Calculated properties

When trigonal yttrium oxide fluoride is calculated with DFT-r2SCAN, the percent change in lattice parameter a per 1% change in volume is 0.31 and the relative change in cell parameter c (%) for a relative volume change of 1% is 0.39.
When yttrium bismuth sulfide (Y3BiS6) [No. 148] is calculated with r²SCAN+rVV10, the constant-volume specific heat capacity at 298 K is 0.346 J/(g K).
When Ca3Sc2Si3O12 [Ia-3d] is calculated with DFT-r2SCAN, the frequency of the most intense Raman mode is 375 cm^-1, the Raman peak area percent (strongest line) is 20, the absolute Raman efficiency of the dominant peak is 23 ×10⁻⁹ per cm per sr, the total Raman scattering efficiency S is 110 ×10⁻⁹ per cm per sr and the average electronic permittivity εel is 3.33.
When copper beryllium gallium selenide (CuBeGaSe3) [No. 8] is calculated with DFT-r2SCAN, the vibrational Helmholtz free energy at 50 K is 38 meV atom⁻¹, the vibrational Helmholtz free energy at 100 K is 34 meV atom⁻¹, the vibrational Helmholtz free energy at 200 K is 17 meV atom⁻¹, the vibrational Helmholtz free energy at 298 K is -11 meV atom⁻¹, the vibrational Helmholtz free energy at 600 K is -137 meV atom⁻¹ and the vibrational Helmholtz free energy at 1000 K is -363 meV atom⁻¹.
When SrLaGaO4 [I4mm] is calculated with DFT-r2SCAN, the mean polar LO phonon energy is 60 meV.
When AsIn3P2 [No. 9] is calculated with r²SCAN+SOC (remark: The undoped crystal's own electrons and holes change the coefficient by 10 μV/K or more up to 10¹⁸ per cm³ at 900 K, and the second set's often at heavier doping and lower temperature too. Those values hang on the gap, and on giving electrons and holes the same relaxation time. r2SCAN usually makes a gap too narrow. HSE06 gives these bands a gap of 1.02 eV), the intrinsic electrical conductivity divided by the relaxation time at 600 K is 0.0035 ×10¹⁸ per Ω m s and the intrinsic electrical conductivity divided by the relaxation time at 900 K is 0.065 ×10¹⁸ per Ω m s.
In experiments on V (Im-3m), the linear thermal expansion coefficient is 8.3 10⁻⁶/K (286 to 373 K) and the Grüneisen parameter is 1.3 (295 K, from tabulated expansion). We ran DFT-r2SCAN on body-centered cubic vanadium metal and found that its average linear thermal expansion coefficient at 300 K is 8.5 10⁻⁶/K, its mean CLTE, 300 K to 1000 K is 9.2 10⁻⁶/K, its direction-averaged linear thermal expansivity at 300 K from a full quasi-harmonic calculation is 8.8 10⁻⁶/K, its electronic thermal expansion coefficient αel is 0.3 10⁻⁶/K, its mode-averaged Grüneisen parameter ⟨γ⟩ at T = 300 K is 1.59 and its thermal pressure coefficient at 300 K is 4.8 MPa/K.
When rubidium gold selenide (RbAu3Se2) [No. 164] is calculated with r²SCAN+rVV10, the high-frequency edge of the phonon DOS is 250 cm^-1, the highest zone-center longitudinal optical phonon frequency is 248 cm^-1, the average phonon frequency is 98 cm^-1, the Debye temperature from the mean phonon frequency is 187 K, the largest frequency gap in the phonon band structure is 78 cm^-1 and the zero-point energy is 18.2 meV atom⁻¹.